Calculated properties

Formula	Symmetry	Case	experiment	Theory	Calculated band gap [eV]
tetragonal InK₃Br₄	I4/mmm, tetragonal	+3.6% (001) biaxial strain, out-of-plane dimension fixed	-	HSE06	3.4
CuCd2GaSe4	I-42m	-	-	HISS+SOC	1.8
Ti2NbV2Fe	C2/m	-4.5% biaxial strain in the (100) plane, other dimensions held	-	HSE06	0.0
monoclinic In₂YSbTe₆	Pm, monoclinic	-	-	LDA	0.2
In4GaN5	I-4	-	Ga0.2In0.8N (alloy, P63mc): band gap 0.98 eV (film, 10 K, photoluminescence)	HSE06	0.9
rhombohedral BeRb₂Cs₂AsP	R3m, rhombohedral	ε_biax = +1.5% in the (0001) plane	-	HSE06	1.4
monoclinic Zn₃Mg₃S₂Te₄	Cm, monoclinic	-	-	vdW-DF2	0.9
In2Al2AsSb3	P-4m2	-	-	r2SCAN+SOC	0.5